First-principles data

formula; symmetry; case; experiment; functional; remark; result
CdK4O3 (101) surface; Imm2; -; -; r2SCAN+rVV10; may be polar; surface energy σ 0.4 J/m^2
CrBaS2; P4/nmm; -; -; a test of r2SCAN's magnetic order (no splitting calculated); -; mean altermagnetic spin-splitting energy calculated with the HSE06 hybrid functional 0.000 eV
Re3Se4Cl; P-1; -; band gap 1.58 eV (scanning tunnelling spectroscopy); HSE06; -; "computed E_g^dir 1.91 eV; computed band gap in the presence of spin-orbit coupling 1.61 eV"
Mo2Zn3N4; P31m; -; -; r2SCAN; -; volume per atom 12 Å^3/atom
GaAg; Pnma; non-spin-polarized; GaAg (Pm-3m): volume 15.94 Å³/atom (diffraction); r2SCAN; -; volume per atom 17 Å^3/atom
VPd6Se2S6 (01-12) surface; R3; -; -; r2SCAN; may be polar; surface energy σ 0.7 J/m^2
TiW4Si3; I4/mcm; (110) surface; -; r2SCAN; -; surface energy σ 2.4 J/m^2
beryllium monoxide; P6222; -; -; DD-r2SCANH; -; DD-r2SCANH minimum direct gap minus fundamental gap 0.34 eV
CuPtTa (110) surface; Imm2; -; -; r2SCAN; -; surface energy σ 1.9 J/m^2
SnLu6Sr6Rb8Te7O42; R-3; -; -; r2SCAN; -; ΔE_f -2.4 eV atom⁻¹
strontium hydride iodide; P4/nmm; -; -; r2SCAN; -; computed energy band gap 3.9 eV
Ni3MnFe2O8; Imma; (120) surface; -; r2SCAN; -; surface energy σ 1.3 J/m^2